Computed values

| compound | symmetry | theory | remark | calculated band gap E_g [eV] | observed |
|---|---|---|---|---|---|
| 1T-SnSe2 | P-3m1 | HSE06 | doubtful: the step to a band edge, which was taken from another method's bands, may not hold here | 0.79 | band gap = 1.0 eV (1T layered hexagonal (trigonal), optical absorption) |